| crystal | space group | case | theory | remark | result | expt. |
|---|---|---|---|---|---|---|
| r-BN | R3m | - | rev-vdW-DF2 | - | volume per atom 8.9 Å³ per atom | BN (F-43m): volume 5.91 Å³/atom (diffraction) |
| 3R-MoS2 | R3m | - | LDA | - | effective mass of electrons 0.59 m_0 | MoS2 (P63/mmc): electron mass 0.85 m_e (approximate, electron-doped surface layer, density of order 1e13 cm-2, ARPES) |
| antifluorite K2PtCl6(110) surface | - | slab thickness = 10.3 Å | PBE0@PBE | - | conduction band minimum below the vacuum level 4.46 eV | - |
| WMoSb2(11-20) surface | P-6m2 | slab thickness = 7.1 Å | PBE | - | electronic density of states near the Fermi level (within about 0.2 eV) 0.713 states/eV per atom | - |
| TaNb2N3 | R32 | B(N) center, -1% biaxial strain in the (0001) plane, 1/12 doping | r2SCAN | doubtful: it includes the strain energy of another functional's geometry | energy of substitution 3.55 eV | - |
| TiVO4(100) surface | P-421m | slab thickness = 9.1 Å | r²SCAN+D3(BJ)-ATM | - | largest on-site spin moment 1.167 μ_B | - |
| CoAgSi2 | Pmc21 | - | PBEsol | - | unit cell dimension a 3.343 Å; length of lattice vector b 6.101 Å; lattice parameter c 5.384 Å; crystallographic density Dx 6.743 g/cc; nearest-neighbor distance averaged over all atoms 2.322 Å; average distance d_avg from Si to the 2 nearest atoms 2.267 Å | - |
| Ga2O3 | - | (100)-oriented slab, slab thickness of about 12 Å | RPBE | - | theoretical lowest direct band-gap energy E_dir 2.473 eV | - |
| Hf2Ti3CN4 | R3m | neutral N-on-C antisite, 40-atom cell, from the pure elements | PBEsol | - | defect formation enthalpy ΔHf -1.96 eV | - |
| ScTaGe4(110) surface | F222 | slab thickness = 6.6 Å | WC | - | E_vac − EF 4.46 eV | - |
| FeRu(110) surface | P4/mmm | slab thickness = 9.1 Å | PBEsol | doubtful | surface formation energy 3.45 J m⁻² | - |
| CdTeMoO6 | P-421m | sheet, 2 layers | LDA | - | hole eff. mass (directional harmonic avg.) 1.804 m_0 | - |
| Al | I4/mmm | Si(Al) center, sublattice concentration 1/36 | PBEsol | - | energy of substitution 0.28 eV | - |
| vacancy-ordered double perovskite Cs2SnCl6 | Fm-3m | (110) surface, 7.3 Å film | HSE06@PBE | - | ionisation energy 8.18 eV | - |
| PtCuAl4(100) surface | I422 | slab thickness = 9.2 Å | PBE | - | surface formation energy 1.29 J m⁻² | - |
| half-Heusler MgCuSb | - | - | PBEsol | - | unit cell dimension a 6.166 Å | a = 6.15 Å |